DFT results

Within DFT (r2SCAN), Ru2NiAgAl6 [Amm2] is found to have a density of states within about 0.2 eV of the Fermi level of 0.132 states/eV per atom.

Au3 Cu1 In3 Pd2 [P6̄2m, hexagonal] (external pressure of 5 GPa) was studied in revTPSS, where its density of states within about 0.2 eV of the Fermi level equals 0.307 states/eV per atom.

Within PBEsol+SOC, SrNi2SiGe [I4mm] is found to have a density of states within about 0.2 eV of the Fermi level of 0.623 states/eV per atom.

Within DFT (r2SCAN), CrRu2Ir6 [C2/m] is found to have a density of states within about 0.2 eV of the Fermi level of 0.864 states/eV per atom.

Within vdW-DF3-opt2, ZrS [P4/nmm] (+3% biaxial strain in the (110) plane, other dimensions held) is found to have a density of states within about 0.2 eV of the Fermi level of 0.734 states/eV per atom, a mean Fermi velocity of 4.439 10⁵ m/s, an energy relative to the unstrained cell of 28.65 meV/atom and a mean in-plane stress, positive in tension of 8.018 GPa.

Within DFT-PBEsol, As3 Ba2 Mn2 P1 Rh2 [C2, monoclinic] (external pressure of 4.5 GPa) is found to have a density of states within about 0.2 eV of the Fermi level of 0.536 states/eV per atom.

Hf1 Ni4 S4 [I4̄2m, tetragonal] was studied in BLYP, where its density of states within about 0.2 eV of the Fermi level equals 0.868 states/eV per atom.

Cd1 Ga3 [Cmmm, orthorhombic] (uniaxial strain ε = -1% along [010]) was studied in DFT (r2SCAN), where its density of states within about 0.2 eV of the Fermi level equals 0.336 states/eV per atom and its uniaxial stress, positive in tension equals -0.518 GPa.

Within LDA (VWN), CsBe4Bi3 [P4/mmm] is found to have a density of states within about 0.2 eV of the Fermi level of 0.070 states/eV per atom.

Within DFT (LDA), Pd2 Sn1 U2 [P4/mbm, tetragonal] is found to have a density of states within about 0.2 eV of the Fermi level of 3.225 states/eV per atom, a spin polarisation near the Fermi level of 74.14 % and a largest spin moment on one atom of 1.860 μB. In experiments on it, the ordered moment is 1.89 μB (for U).

Hf1 S1 Se2 Te1 Ti1 [Pm, monoclinic] was studied in HSE06+D3(BJ) (remark: doubtful: the cell's symmetry or starting geometry may have kept it from a lower structure), where its density of states within about 0.2 eV of the Fermi level equals 0.042 states/eV per atom.

Within DFT-PBEsol, Hf5 W4 [I4/mmm, tetragonal] is found to have a density of states within about 0.2 eV of the Fermi level of 1.143 states/eV per atom.